Simulation summary

With LDA, we obtain for the (110) facet of HfZrZn intermetallic in I4mm (11.4 Å thick) a density of states within about 0.2 eV of the Fermi level of 1.006 states/eV per atom.
With r2SCAN, we obtain for the (10-10) facet of KAlMo2O8 (potassium aluminum molybdate) in P-3m1 (9.7 Å thick) a computed smallest direct gap of 0.828 eV.
Calculations on ordered Mg0.5Zn0.5O in R-3m (-1.5% biaxial strain in the (0001) plane ({111} of the parent cubic lattice)) with HSE06 yield a computed widest gap near the Fermi level of 4.575 eV and a computed gap between filled and empty levels of 4.575 eV. In the lab, Mg0.5Zn0.5O (alloy) shows a band gap of 4.5 eV (film).
With PBE, we obtain for a (110)-oriented B1 zinc oxide surface (6.1 Å thick) an electron affinity of 5.21 eV. In the lab, ZnO (wurtzite, P63mc) shows an electron affinity of 4.35 eV.
With GFN1-xTB (tight binding), we obtain for vanadium incorporated on the molybdenum sublattice in ordered W0.5Mo0.5S2 in P-6m2 (V doping level: 11.1%) a computed widest gap near the Fermi level of 0.723 eV and a computed gap between filled and empty levels of 0.000 eV. As measured, undoped W0.5Mo0.5S2 (alloy, P63/mmc) has a band gap of 1.4 eV (photoluminescence at ambient conditions).
With PBE, we obtain for a neutral antimony vacancy in marcasite-type ruthenium diantimonide (biaxially strained by -2.4% in the (001) plane, supercell of 24 atoms, antimony-rich) a defect formation energy of 2.90 eV.
With GLLB-SC, we obtain for ordered CaTe0.75Se0.25 in Pm-3m a computed widest gap near the Fermi level of 3.141 eV and a computed gap between filled and empty levels of 3.141 eV.
With HSE06@PBE, we obtain for the (100) facet of calcium lanthanum aluminum oxide (CaLaAlO4) in I4mm (9.3 Å thick) an ionization energy of 5.56 eV.
With PBEsol, we obtain for a slab model of the (100) surface of ZrO2 (zirconia) (roughly 8 Å in thickness, outermost O sites occupied by S) an ionization energy of 6.57 eV.
With LDA, we obtain for Co2Ni2AsP3 in Pmm2 an energy of formation of -0.47 eV/atom.
With LDA, we obtain for a (10-10)-oriented Pb3SeTe2 surface in P-3m1 (7.9 Å thick) a computed band gap of 0.55 eV.
With optB88-vdW, we obtain for phosphorus incorporated on the sulfur sublattice in NbSnS2Se2 in P2/m (1 out of 8) a density of states within about 0.4 eV of the Fermi level of 0.331 states/eV per atom.
With AM05, we obtain for a neutral titanium vacancy in TiHfCN in R3m (supercell size: 28 atoms) a density of states within about 0.4 eV of the Fermi level of 0.206 states/eV per atom.
Calculations on carbon incorporated on the nitrogen sublattice (next to 2 In and 4 Sc) in ordered Sc0.5In0.5N in C2/m (1 out of 16) with r2SCAN+D3(BJ)-ATM (remark: doubtful) yield a net spin moment of the cell of 1 μB.
With PBE, we obtain for a neutral Cu interstitial in Ge in P43212 (24-atom cell, from the pure elements) a defect formation energy of 0.75 eV.
With PBE, we obtain for ordered SrSe0.75S0.25 in Pm-3m a static permittivity of 12.5.